Simulation summary

compound, symmetry, method, result, expt.
Ni4LaP3, "P4/mmm, no. 123", r²SCAN, G-modulus 36.4 GPa; elastic modulus (E) 100 GPa; ν 0.37; density 6.63 g/cm^3; B 131 GPa; universal anisotropy index A^U 0.62, -
AgAlSiO4, R3c, r²SCAN, avg. Bader vol. (Ag) 24.2 Å3; avg. Bader vol. (Al) 3.5 Å3; avg. Bader vol. (Si) 2.8 Å3; avg. Bader vol. (O) 17.8 Å3, -
SnPaNa2Te4, "P2/m, no. 10", r²SCAN+rVV10, net magnetic moment μ 0.1 μ_B/atom, -
AgBIF4, "C2/m, no. 12", r²SCAN+rVV10, splitting of the top two valence bands 0.16 eV, -
In, I4/mmm, r²SCAN, "unscreened plasma frequency 10.59 eV; √⟨v_F²⟩ 16.7 ×10⁵ m/s; figure of merit ρ_0λ 7.53 ×10⁻¹⁶ Ω m²; ω_p,min 10.42 eV; largest intraband plasma frequency 10.92 eV; product of bulk resistivity and mean free path (ρ_0λ) along the optimal axis 6.99 ×10⁻¹⁶ Ω m²", plasma energy = 10.9 eV (unrestricted Drude plus two-Lorentz fit)
Li2CuW2O8, P-1, r²SCAN, "unsigned on-site spin magnetic moment (Cu, w/ SOC) 0.69 μB", -
Hf2Zr3In3, Immm, r²SCAN, "unscreened plasma frequency 2.64 eV; √⟨v_F²⟩ 2.91 ×10⁵ m/s; figure of merit ρ_0λ 22.3 ×10⁻¹⁶ Ω m²; ω_p,min 2.35 eV; largest intraband plasma frequency 3.07 eV; product of bulk resistivity and mean free path (ρ_0λ) along the optimal axis 17.3 ×10⁻¹⁶ Ω m²", -
NbO(N2H6)F5·H2O, "Pnma, no. 62", HSE, calculated band-gap energy 6.7 eV, -